Simulation summary

At the HSE06 level, tetragonal Rb2AsOF5 (I4mm) shows a calculated smallest direct gap of 5.576 eV. According to optB88-vdW, Sr3Nb2O7 (I4/mmm) has a density of states within about 0.4 eV of the Fermi level of 0.231 states/eV per atom. At the r2SCAN level, trigonal ordered Ge0.5Si2.5C (P3m1) shows a lattice constant a of 3.429 Å, a lattice constant c of 11.83 Å, a density of 3.268 g/cm³, a mean distance to the nearest neighbour of 2.060 Å and a shortest distance between two atoms of 1.923 Å. At the HSE06+BSE level, the (111) facet of cubic Na2PdH6 (Fm-3m) (8.3 Å film) (remark: doubtful: the result may have an error that comes from the set-up or the analysis) shows an energy of the lowest bright exciton of 3.666 eV. At the r2SCAN+SOC level, tetragonal zinc phosphide shows an energy of formation of -0.27 eV per atom. When it is measured, the formation enthalpy is -165.3 kJ/mol (298 K). According to r2SCAN, a neutral O monovacancy (site 4 of 4) in orthorhombic Ba2SrTi3O9 (Cmm2) (30-atom cell) (remark: doubtful: the moment doesn't fit the electron count, so bands are partly filled on this k-mesh) has a net spin moment of the cell of 1.654 μB and a largest spin moment on one atom of 0.223 μB. At the HLE17 level, orthorhombic NbWRu2O8 (Pmmm) shows a density of states within about 0.4 eV of the Fermi level of 0.606 states/eV per atom. At the r2SCAN level, a neutral Cd vacancy (site 7 of 7) in Cd7HgS7Se (R3m) (48-atom cell) shows a mean outward shift of the defect site's first shell of neighbours of -0.060 Å and a largest shift of a host atom of 0.134 Å. According to PBEsol, the (100) facet of orthorhombic In2AlSb3 (Pmmn) (10.0 Å film) has a mean distance to the nearest neighbour of 2.895 Å, a distance between the film's outermost nuclei of 8.522 Å and a shortest distance between two atoms of 2.746 Å. At the HSEsol level, the (110) surface of Ra2LaOsO6 (Fm-3m) (6.1 Å film) (remark: not the ground state) shows a net moment of 0.30 μB per atom. According to r2SCAN, monoclinic Ag2Te3Mo3O16 (C2) has a calculated widest gap near the Fermi level of 2.177 eV and a calculated gap between filled and empty levels of 2.177 eV. In experiments on Ag2Te3Mo3O16 (C2), the band gap is 2.85 eV. According to vdW-DF2, the (0001) surface of Ti6Bi2N (P-3m1) (9.6 Å film) has a density of states within about 0.2 eV of the Fermi level of 1.380 states/eV per atom. According to r2SCAN+D3(BJ), monoclinic Zr2I4BrCl (Pm) has a calculated band gap of 0.26 eV. At the PBEsol level, a vanadium substitutional on Mo in monoclinic Ca2ScMoO6 (C2/m) (1 in 4) shows a density of states within about 0.4 eV of the Fermi level of 0.354 states/eV per atom, a spin polarisation near the Fermi level of 36.94 %, a net spin moment of the cell of 2.134 μB and a largest spin moment on one atom of 0.724 μB. According to HISS, the (100) facet of orthorhombic La7Bi3N2 (Cmmm) (7.7 Å film) (remark: doubtful: it includes the strain energy of another functional's geometry) has a surface energy of 0.68 J/m². According to vdW-DF2, ZrAuIn2 (P4/mmm) has a density of states within about 0.4 eV of the Fermi level of 0.440 states/eV per atom. According to HSE06, a (110) film of NbVMn2 (about 10 Å thick, with Fe for the outermost Mn) has a calculated band gap of 0.00 eV. At the PET-MAD-S 1.6 (machine-learned potential) level, tetragonal ordered Mg0.4Zn0.6Se (I-4m2) shows a volume of 24.1 Å³ per atom. At the r2SCAN+rVV10 level, the (100) facet of tetragonal Sr2MnTeO6 (I4/m) (11.2 Å film) (remark: not the ground state) shows a net moment of 0.40 μB per atom. According to HSE06, rock-salt hafnium nitride has a calculated band gap of 0.00 eV. As measured, it has a band gap of 0 eV (a metal, no gap). At the PBEsol level, the (110) facet of tetragonal Pd4SiP (I41/amd) (4.0 Å film) shows a density of states within about 0.2 eV of the Fermi level of 0.517 states/eV per atom. At the GAM level, cubic Co3Ga (Fm-3m) shows a density of states within about 0.4 eV of the Fermi level of 1.188 states/eV per atom, a spin polarisation near the Fermi level of -70.25 % and a largest spin moment on one atom of 1.919 μB. According to MACE-MPA-0 (machine-learned potential), the (0001) facet of rhombohedral chrome carbide (R-3c) (6.8 Å film) has a surface energy of 3.07 J/m². According to HSE06, monoclinic Cd2ZnS2Te (Cm) has a calculated widest gap near the Fermi level of 1.499 eV and a calculated gap between filled and empty levels of 1.499 eV. According to PBEsol, a (10-10)-cut slab of YNb2B6 (about 14 Å thick ({11-20} on the underlying hexagonal axes)) has a lattice constant a of 3.442 Å, a lattice constant b of 5.441 Å, a mean distance to the nearest neighbour of 2.002 Å and a height between the outermost atoms of 12.58 Å. At the PBEsol level, tetragonal MnPt4Ni5 (P4/m) shows a volume of 12.6 Å³ per atom. At the PBEsol level, Cu substituting for Ag (10-fold site) in SrAg8Ga4 (P-1) (1 in 16) shows a density of states within about 0.4 eV of the Fermi level of 0.304 states/eV per atom. According to PET-OMat-S (machine-learned potential), tetragonal U2Ir2Tl (P4/mbm) has an energy of formation of -0.35 eV per atom. According to PET-MAD-S 1.6 (machine-learned potential), monoclinic InGa2Al2As5 (Cm) (remark: doubtful: the cell and its end members may not have kept one structure) has an energy of mixing from In3Al2As5 and Ga3Al2As5 in the C2/m structure of 4.807 meV/atom. According to MACE-MPA-0+D3(BJ) (machine-learned potential), tetragonal CaAg2SnS4 (I-42m) (remark: doubtful: it relaxed to a cell whose proportions differ from the given one's by over 8%) has a bulk modulus of 41 GPa. According to PBEsol, orthorhombic Al3BP2As2 (Pmm2) has a calculated widest gap near the Fermi level of 0.545 eV and a calculated gap between filled and empty levels of 0.545 eV. At the HSEsol level, an atomically thin sheet of monoclinic ZrSnS2Te2 (Pm) (5 layers) shows a calculated band gap of 0.00 eV.